* InAlSbAs [#156], (112̄0) face, 19.7 Å thin film: PBEsol0 computed smallest direct gap 1.532 eV
* BN [#42], neutral vacancy on the B sublattice, in the nitrogen-rich limit, using a cell of 24 atoms: DFT (LDA) (remark: doubtful: it includes the strain energy of another functional's geometry) defect formation energy 7.18 eV
* Cu2Sb-type Fe₂As: DFT-PBE volume 13.0 Å³ per atom [expt.: volume = 13.10 Å³/atom (diffraction)]
* GaAlInB5N8 [Pm]: PBE0 computed band gap 4.70 eV
* NbTa₃O₈ [#123], In dopant on a Nb site, 1 of 4 replaced: PET-MAD-S 1.6 (machine-learned potential) (remark: doubtful: it relaxed to a cell whose proportions differ from the given one's by over 8%) substitution energy 1.18 eV
* rutile GeO₂: DFT-r2SCAN (remark: doubtful: it includes the strain energy of another functional's geometry) energy of formation -1.86 eV per atom [expt.: formation enthalpy = -580.2 kJ/mol, or -2.0045 eV/atom (crII, 298.15 K)]
* glaserite-type K3NaSe2O8 [P-3m1]: DFT-r2SCAN lattice constant a 5.840 Å, lattice constant c 7.478 Å, density 3.204 g/cm³, mean distance to the nearest neighbour 1.914 Å, mean distance from Se to its 4 nearest neighbours 1.647 Å [expt.: a = 5.906, c = 7.552 Å (diffraction)]
* NbTi3Si4 [Pmmm], neutral Ti vacancy (site 3 of 3), under -1.2% of biaxial strain in the (001) plane (on the ordered crystal's own axes), 32-atom cell: DFT-PBE density of states within about 0.4 eV of the Fermi level 0.596 states/eV per atom
* RhSn [P213]: DFT-PBEsol (remark: doubtful: it includes the strain energy of another functional's geometry) energy of formation -0.50 eV per atom
* AgCrSSe [#160], Sb dopant on a Se site, 1 of 7 replaced: PET-OMat-S (machine-learned potential) substitution energy 1.45 eV
* RbCsPtI6 [F-43m], Ca substituting for Rb, 1 in 4: DFT-PBEsol (remark: doubtful: the cells may differ in a second way, such as a distortion that only some of them made, so their differences needn't come from the stated change) mean distance from the doped site to its 12 nearest neighbours 3.758 Å
* LaVN₂F₂ [#74], (110) face, 8.0 Å thin film: DFT-PBEsol ionization potential 5.48 eV
* AlB₅N₃P₃ [#8], neutral vacancy on the B sublattice (site 5 of 5), 36-atom simulation cell, with respect to the elemental phases: r2SCAN+D3(BJ) (remark: doubtful: it includes the strain energy of another functional's geometry) defect formation energy 1.78 eV
* Zr4CAs4 [I4/mmm], (100) surface, 7.0 Å film: DFT-PBEsol mean distance to the nearest neighbour 2.454 Å, distance between the film's outermost nuclei 5.241 Å, shortest distance between two atoms 2.084 Å
* CdHgTe₂ [#156]: DFT-PBEsol lattice constant a 4.596 Å, lattice constant c 7.533 Å
* InGaSSe [R3m], sheet, 1 layer: DFT (LDA) (remark: doubtful) ionization potential 6.53 eV
* Ti₂SiGe [#65], (010) face, 6.5 Å thin film: DFT-PBEsol density of states within about 0.2 eV of the Fermi level 0.680 states/eV per atom
* InGaAl₄P₆ [#8]: GFN1-xTB (tight binding) shear modulus (Hill average) 34.13 GPa, Young's modulus (Hill average) 88.12 GPa, highest zone-centre vibration of the computed cell 396.9 cm⁻¹, energy of mixing from GaAl2P3 and InAl2P3 in the Imm2 structure -16.24 meV/atom
* InGa₂P₃ [#156], neutral interstitial O atom, 24-atom simulation cell, with respect to the elemental phases: SCAN (remark: doubtful: it includes the strain energy of another functional's geometry) defect formation energy -1.70 eV
* GeBi₂Te₄ [#166], isolated sheet, 1L: r2SCAN+rVV10 electron affinity 4.13 eV
* Pt₃Bi₂S₂ [#199], B dopant on a S site, 1 of 8 replaced: DFT-PBE substitution energy 1.86 eV
* alpha-GeSe [Pnma], sheet, 2 layers: PBE0@PBE electron affinity 3.01 eV [expt.: GeSe (Pnma): electron affinity = 4.27 eV (ionisation energy less the band gap)]
* HfZr₃Si₄Se₂S₂ [#107]: PET-OMAD-S (machine-learned potential) shear modulus (Hill average) 76.95 GPa, Young's modulus (Hill average) 190.2 GPa, highest zone-centre vibration of the computed cell 376.8 cm⁻¹, energy of mixing from Zr2Si2SeS and Hf2Si2SeS in the P4mm structure 0.597 meV/atom, Poisson's ratio (Hill average) 0.236, longitudinal speed of sound in a polycrystal 5.928 km/s
* Ta₂NbGe₆ [#21]: DFT-PBE (remark: doubtful: it includes the strain energy of another functional's geometry) energy of formation -0.24 eV per atom
* Pt4Se5Te3 [P3m1], neutral Te-on-Pt antisite (site 1 of 4), 36-atom cell, from the pure elements: PBE+D3(BJ) defect formation energy 1.55 eV
* Ag₂CuAl₂ [#71], (001) face, 20.4 Å thin film: revPBE+D3(BJ) (remark: doubtful) density of states within about 0.2 eV of the Fermi level 0.418 states/eV per atom
* tetragonal MoO₂, (100) face, 4.7 Å thin film: DFT-PBE net moment 0.51 μB per atom
* ZrP₂ [#62], vanadium dopant on a Zr site, 1 of 8 replaced: PET-OMat-S (machine-learned potential) substitution energy 2.07 eV
* MgSeO₄ [#63], Nb dopant on a Se site, 1 of 6 replaced: DFT-PBE net spin moment of the cell 1 μB, largest spin moment on one atom 0.248 μB
* SnPb₂SeTe₂ [#164], (101̄0) face, 7.7 Å thin film: PET-OMAD-S (machine-learned potential) surface energy 0.41 J/m²
* SnS₂ [#205], (110) face, 4.5 Å thin film: optB88-vdW ionization potential 6.15 eV [expt.: SnS2 (P-3m1): ionisation energy = 6.44 eV (single crystal, 300 K, slight surface contamination, possible band bending, XPS)]
* BCT-ZnO, (100) face, 5.5 Å thin film: DFT-PBEsol surface energy 0.62 J/m²